First-principles data

TiTaNb₃Os₃ (Pmma, no. 51) | r2SCAN | ΔH_f -0.44 eV per atom
K₄MnO₃I₂ (C2/m, no. 12) | r2SCAN | largest atom-resolved magnetic moment 2.41 Bohr magnetons | magnetization 0.00 T | min(E_non-FM) − E_FM -157 meV per magnetic atom
Ag₂PbGeS₄ (Ama2, no. 40) | r2SCAN | average volume per atom 22.8 Å³/atom
ThFeCoAs₂ (P4/nmm, no. 129) | r2SCAN | ΔH_f -0.67 eV per atom
BaY₂NiO₅ (Immm, no. 71) | PBE | net spin moment 0.00 Bohr magnetons per atom
CsGaCl₄ (Pmn2₁, no. 31) | optB86b-vdW | crystal density 2.86 g/cm^3
KAuS2 (Pmmm) | PBEsol | crystal density 4.83 g/cm^3
RbBi₂CuTe₂Se₂ (Cmcm, no. 63) | r²SCAN+rVV10 | average volume per atom 30.6 Å³/atom
B1 YS | PBE | net spin moment 0.00 Bohr magnetons per atom
Na₂(OH)₂·3H₂O (Cmm2, no. 35) | r²SCAN+rVV10 | ΔH_f -1.21 eV per atom
Sr₂ZnTeO₆ (P2₁/c, no. 14) | r²SCAN, from the elastic constants | longitudinal sound velocity v_l (polycrystalline average) 5.86 km s⁻¹ | polycrystalline shear wave velocity v_s 2.96 km s⁻¹ | elastic Debye temperature 419 K
KAu₃S₂ (P6₃mc, no. 186) | HSEsol | calculated energy gap 2.88 eV
Mn₂CoNi (P4/mmm, no. 123) | PBE | calculated energy gap 0.00 eV
RuBeAl₂ (Fm-3m, no. 225) | r2SCAN | average volume per atom 12.7 Å³/atom
Mg₂SeBr₂ (P-3m1, no. 164) | r²SCAN+rVV10 | crystal density 3.97 g/cm^3 | formation energy with respect to competing phases 2 meV per atom | cohesive energy per atom 3.47 eV per atom
CrSeCl (Pmmn) | r²SCAN+rVV10 | average volume per atom 21.4 Å³/atom
KAgReCl₆ (P4₂/mmc, no. 131) | r2SCAN | average volume per atom 28.4 Å³/atom
Cs₂NaAs₇ (P2₁, no. 4) | r²SCAN+rVV10 | average volume per atom 32.9 Å³/atom; vs experiment: Cs2NaAs7 (P21/c): volume = 32.60 Å³/atom (200 K, diffraction)
LiPbOCl (C2/m, no. 12) | HSE06 | ΔH_f -1.51 eV per atom
Li₃Pd (Fm-3m, no. 225) | r2SCAN | crystal density 3.65 g/cm^3 | formation energy with respect to competing phases 6 meV per atom | cohesive energy per atom 2.47 eV per atom | density of states at the Fermi level 0.25 per eV per atom
NbMnSb (F-43m) | r2SCAN | average volume per atom 18.8 Å³/atom
LaMgCo₄ (P6₃mc, no. 186) | r2SCAN | ΔH_f 0.09 eV per atom
β-tin Si (I4₁/amd, no. 141) | PBE | average volume per atom 15.3 Å³/atom; vs experiment: Si (Fd-3m): volume = 20.02 Å³/atom (298 K, diffraction)
double perovskite Cs₂AgGaBr₆ (Fm-3m, no. 225) | HSEsol | average volume per atom 30.6 Å³/atom